DFT results

Within WC, a two-dimensional structure of Pb4SSe2Te [Cm, No. 8] (layer count 1) is found to have a calculated smallest direct gap of 1.137 eV. alpha-GeSe [Pnma, No. 62] was studied in PBE0@PBE, where its calculated smallest direct gap equals 1.974 eV. Experiment gives it a smallest direct gap of 1.15 eV (single crystal, room-temperature absorption). Sc4AlN5 [Immm] was studied in HSE03, where its calculated smallest direct gap equals 1.645 eV. Al6As4SbP [Cm, No. 8] was studied in DFT-r2SCAN, where its calculated smallest direct gap equals 1.886 eV.